Calculated properties

* monoclinic GeSi (#8): DFT (PBE) crystal density 3.811 g/cm³, average distance from each atom to its closest neighbor 2.402 Å, a 13.14 Å, unit-cell parameter b 3.960 Å, lattice constant c 9.695 Å, angle between the a and c axes of the conventional cell 119.5 deg
* monoclinic aluminum tantalum oxide AlTaO4 (#13): r2SCAN meta-GGA (remark: doubtful: it includes the strain energy of another functional's geometry) relative energy vs. the P-4m2 polymorph -215.2 meV per atom
* hexagonal H3O9P3Sc2 (#176), -1.5% equibiaxial strain in (0001): CHGNet 0.3.0+D3(BJ) (machine-learned potential) atomic volume 12.9 Å³/atom [measured: unstrained H3O9P3Sc2 (P63/m): volume = 13.52 Å³/atom (293 K, diffraction)]
* Sb2SSeTe, sheet, +4.5% biaxial strain in its plane: PBE+D3(BJ) lowest ω_opt(Γ) (< 0 if imaginary) 34.75 cm⁻¹
* monoclinic titanium tantalum niobium oxide TiTa2NbO8 (#12): DFT (PBE) DOS near EF (about ±0.4 eV) 0.552 states/eV per atom
* ScInN2 (P4/mmm): DFT (PBEsol) (remark: without LO-TO splitting) ω_max(Γ) 508 cm⁻¹
* D022 TiAl3 (I4/mmm), -2.4% uniaxial strain along [110], other dimensions held: EAM (force field) (remark: doubtful: it relaxed to a cell whose proportions differ from the given one's by over 8%; without LO-TO splitting) ω_max(Γ) 300 cm⁻¹
* tetragonal hafnium zirconium oxide HfZr3O8 (#115), +3.6% uniaxial deformation along [001]: DFT (PBE) orientationally averaged effective hole mass (harmonic average) 1.353 m_e, E_strain 9.840 meV per atom, uniaxial tensile stress (negative in compression) 7.224 GPa
* tetragonal vanadium molybdenum oxide VMoO5 (#85): r2SCAN meta-GGA net magnetic moment μ 0.00 μ_B/atom
* orthorhombic Ta-Nb-Ru-Pt compound TaNbRu5Pt (#25), -1% equibiaxial strain in (001): DFT (PBE) a 3.866 Å, unit-cell parameter b 3.874 Å, lattice constant c 7.877 Å, crystal density 13.71 g/cm³, average distance from each atom to its closest neighbor 2.733 Å, minimum first-shell distance around Ru 2.727 Å
* tetragonal sodium lanthanum titanium oxide Na2La2Ti3O10 (#139), at p = 2 GPa: DFT (PBEsol) volumetric change -1.471 %
* monoclinic vanadium tin sulfide VSnS4 (#12), +2.4% uniaxial deformation along [001]: PBE+D3(BJ) a 12.38 Å, unit-cell parameter b 3.434 Å, lattice constant c 6.415 Å, crystal density 4.202 g/cm³, average distance from each atom to its closest neighbor 2.413 Å, minimum first-shell distance around V 2.374 Å
* monoclinic Ni-Sn-Bi compound Ni3Sn2Bi2 (#8): RPBE DOS near EF (about ±0.2 eV) 0.433 states/eV per atom
* orthorhombic AsGa3NP (#44): DFT (PBEsol) crystal density 5.185 g/cm³, average distance from each atom to its closest neighbor 2.208 Å, a 3.695 Å, unit-cell parameter b 3.697 Å, lattice constant c 15.43 Å
* MgZn3O4 (Cm): DFT (PBEsol) calculated E_gap 1.23 eV [measured: MgZn3O4 (alloy, P63mc): band gap = 3.83 eV (film, optical absorption)]
* Sb2Te3, two-dimensional structure, biaxial in-plane strain ε = +3%: MACE-MPA-0+D3(BJ) (machine-learned potential) E_strain 11.10 meV per atom, mean in-plane stress (σxx + σyy)/2 (negative in compression) 1.788 N/m
* rock-salt LaSb, at p = 1 GPa: TPSS atomic volume 34.2 Å³/atom [measured: LaSb (Fm-3m) at ambient pressure: volume = 33.93 Å³/atom (diffraction)]
* rhombohedral CsSe6Te2 (#166): DFT-LDA DOS near EF (about ±0.4 eV) 0.526 states/eV per atom
* orthorhombic AlAsGaSb (#25): rev-vdW-DF2 atomic volume 26.8 Å³/atom
* monoclinic As2GaIn4Sb3 (#8): PET-OMAD-S (machine-learned potential) atomic volume 30.7 Å³/atom
* hexagonal In2PSbSr (#186), +1% uniaxial deformation along [0001]: PET-MAD-S 1.6 (machine-learned potential) atomic volume 30.3 Å³/atom
* InAlO3 (C2/m): SevenNet-0+D3(BJ) (machine-learned potential) formation energy per atom -2.29 eV/atom
* Ba2InSbO6 (P4/mmm): DFT (PBEsol) (remark: without LO-TO splitting) ω_max(Γ) 678 cm⁻¹
* rhombohedral Al2AsP (#160): r2SCAN+D3(BJ) formation energy per atom -0.66 eV/atom